Calculations on skutterudite Ru4LaSb12 with vdW-DF2 yield a bulk elastic modulus of 68 GPa. Experiment gives it a bulk modulus of 98 GPa (filled skutterudite).
With DFT-PBEsol, we obtain for diamond-cubic Ge [Fd-3m] a volume per atom of 23 Å^3/atom. Measurements on it find a volume of 22.64 Å³/atom (298 K, diffraction).
With BEEF-vdW, we obtain for orthorhombic FeYO3 a Fe spin moment of 3.63 μ_B.
Calculations on TbB4 [P4/mbm] with DFT-HSE06 yield a bulk elastic modulus of 188 GPa. Experiment gives it a bulk modulus of 176.1 GPa (powder, 295 K, diamond-cell XRD to 10 GPa).
Calculations on alpha-NaVO3 [C2/c] with vdW-DF2 yield a formation enthalpy of -2.6 eV per atom. Measurements on it find a formation enthalpy of -1145.8 kJ/mol (298 K).
With HSEsol, we obtain for Cu6Sn5 [C2/c] a shear modulus of a randomly oriented polycrystal of 48.0 GPa, an isotropic modulus of elasticity E of 123 GPa, an isotropic Poisson's ratio of 0.285, an elastic stiffness c11 of 169 GPa, an elastic stiffness c12 of 63.4 GPa and an elastic stiffness c13 of 57.1 GPa. When Cu6Sn5 (C2/c) is measured, the shear modulus is 32.68 GPa (293 K, from Young's modulus and Poisson's ratio measured in compression), the Young's modulus is 112.3 GPa (nanoindentation) and the Poisson's ratio is 0.31 (ultrasonic pulse-echo).
Calculations on rock-salt AgBr [Fm-3m] with HSE06+D3 yield a shear modulus of a randomly oriented polycrystal of 11.5 GPa, an isotropic modulus of elasticity E of 32.0 GPa, an isotropic Poisson's ratio of 0.389, an elastic stiffness c11 of 76.7 GPa, an elastic stiffness c12 of 33.9 GPa and an elastic stiffness c13 of 33.9 GPa. Measurements on AgBr (Fm-3m) find a shear modulus of 8.8 GPa, a Young's modulus of 25.3 GPa, a Poisson's ratio of 0.399, a C11 of 56.3 GPa (cubic, single crystal, 298 K) and a C12 of 33 GPa (rock-salt, single crystal, 300 K).
With PBE0, we obtain for zinc-blende BP (remark: without LO-TO splitting) an ω_max(Γ) of 846 1/cm. In experiments on BP (F-43m), the highest zone-centre phonon is 794 cm⁻¹ (zinc blende, 300 K, Raman scattering).
With DFT-PBEsol, we obtain for MoPt2-type VPt2 [Immm] a volume per atom of 14 Å^3/atom. When VPt2 (Immm) is measured, the volume is 14.39 Å³/atom (diffraction).
With optB88-vdW, we obtain for AlCaLiF6 [P-31c] an elastic stiffness c33 of 108 GPa, an elastic stiffness c44 of 52.5 GPa and an elastic stiffness c66 of 39.0 GPa.
With DFT-HSE06, we obtain for FeGdO3 perovskite (geometry optimized at the r²SCAN-D4 level) (remark: on the structure from r²SCAN+D4) a high-frequency dielectric constant of 5.11.
With rev-vdW-DF2, we obtain for alpha′-Ga2S3 [Cc] an a-axis lattice constant of 11.166 Å, a length of lattice vector b of 6.425 Å, a unit-cell parameter c of 7.077 Å and a β of 121.02 deg. In experiments on it, a = 11.117, b = 6.404, c = 7.03 Å (powder, X-ray diffraction, on the paper's own axes).
With optB86b-vdW, we obtain for Hg3Cs2I8 [Cm] an a-axis lattice constant of 7.372 Å, a length of lattice vector b of 21.878 Å, a unit-cell parameter c of 7.648 Å and a β of 110.56 deg.
With PBE+D3, we obtain for CuLa3GeSe7 [P6_3] a volume per atom of 25 Å^3/atom. When it is measured, the volume is 25.46 Å³/atom (diffraction).
With r2SCAN+rVV10, corrected for spin-orbit coupling, we obtain for SnIrZr [P-62c] a formation enthalpy of -0.8 eV per atom.
With rVV10, we obtain for MnGeP2 chalcopyrite a Mn spin moment of 3.33 μ_B.